First-principles data

When CuPt-ordered InGaAs2 [R3m] (at 1 GPa) is calculated with PBEsol, the volume is 25.1 Å3/atom. We ran rVV10 on ZnIn2P2I2 [R3m] and found that its volume is 31.0 Å3/atom. When WTiS4 [Imma] (at 15 GPa) is calculated with GFN1-xTB (tight binding), the volume is 14.2 Å3/atom. We ran vdW-DF-C09 on L11 CoPt [R-3m] and found that its volume is 13.1 Å3/atom. In experiments on CoPt (P4/mmm), the volume is 13.34 Å³/atom (diffraction). We ran PBE on TbCo9Si2 [I41/amd] and found that its volume is 12.2 Å3/atom. We ran PBE on pyrochlore Ti<sub>2</sub>La<sub>2</sub>O<sub>7</sub> (-1.5% uniaxial strain parallel to [110]) and found that its volume is 13.0 Å3/atom. Experimentally, unstrained Ti2La2O7 (P21) has a volume of 12.65 Å³/atom (diffraction). When AuSb<sub>2</sub> [Pa-3] is calculated with PBE, the volume is 26.0 Å3/atom. Measurements on it find a volume of 24.60 Å³/atom (diffraction). When GaN (starting from the wurtzite structure) is calculated with GFN1-xTB (tight binding), the volume is 13.0 Å3/atom. Experiment gives it a volume of 11.52 Å³/atom (diffraction). We ran PBE on ordered AlP<sub>0.5</sub>As<sub>0.5</sub> [R3m] and found that its volume is 22.1 Å3/atom. We ran PBEsol on PtSi [P2<sub>1</sub>3] and found that its volume is 14.8 Å3/atom. When PtSi (Pnma) is measured, the volume is 14.95 Å³/atom (diffraction). When trigonal Hg₄SSeTe₂ [P3m1, #156] is calculated with PET-OMat-S (machine-learned potential), the volume is 32.9 Å3/atom. When AlWN<sub>2</sub> [P3m1] (ε<sub>biax</sub> = -1.2% in the (0001) plane) is calculated with r²SCAN, the volume is 10.9 Å3/atom. When ordered InSe<sub>0.5</sub>S<sub>0.5</sub> [Pm] (ε<sub>biax</sub> = +2.4% in the (001) plane) is calculated with CHGNet 0.3.0+D3(BJ) (machine-learned potential), the volume is 27.2 Å3/atom. When ordered Ta<sub>0.5</sub>Nb<sub>0.5</sub>N [Imm2] (+2% uniaxial strain parallel to [001]) is calculated with PBE, the volume is 11.0 Å3/atom. When Al<sub>3</sub>Cu<sub>3</sub>Ni [Cm] (-2.25% uniaxial strain parallel to [010]) is calculated with PET-OMat-S (machine-learned potential), the volume is 12.7 Å3/atom. When Si4GeSn3 [Cm] (+2.4% biaxial strain in the (001) plane) is calculated with r²SCAN, the volume is 26.3 Å3/atom. We ran PBEsol on V [Im-3m] (+1% biaxial strain in the (110) plane) and found that its volume is 13.0 Å3/atom. Measurements on unstrained V (Im-3m) find a volume of 13.89 Å³/atom (diffraction). When HgBa<sub>2</sub>B<sub>2</sub>O<sub>6</sub> [R-3m] is calculated with PBE+D3, the volume is 14.7 Å3/atom. When TiZrHf<sub>2</sub>N<sub>4</sub> [Cm] (ε<sub>biax</sub> = -1.5% in the (001) plane) is calculated with LDA, the volume is 10.6 Å3/atom. We ran PET-OMat-S (machine-learned potential) on TaSiC<sub>2</sub> [P3m1] (P3m1-type order, 25% pairs of dissimilar atoms) and found that its volume is 12.4 Å3/atom. When FeB [I4<sub>1</sub>/amd] is calculated with rev-vdW-DF2, the volume is 7.9 Å3/atom. In experiments on FeB (Pnma), the volume is 8.23 Å³/atom (300 K, diffraction). When ZnPbO<sub>2</sub> [P4/nmm] (ε<sub>biax</sub> = +2% in the (001) plane) is calculated with PBEsol, the volume is 18.0 Å3/atom. When CuRhLa<sub>2</sub>Sb<sub>4</sub> [P-4m2] is calculated with revPBE, the volume is 26.4 Å3/atom. When LaH<sub>2</sub>F [P6/mmm] (+2% uniaxial strain parallel to [11-20]) is calculated with PBEsol, the volume is 17.3 Å3/atom.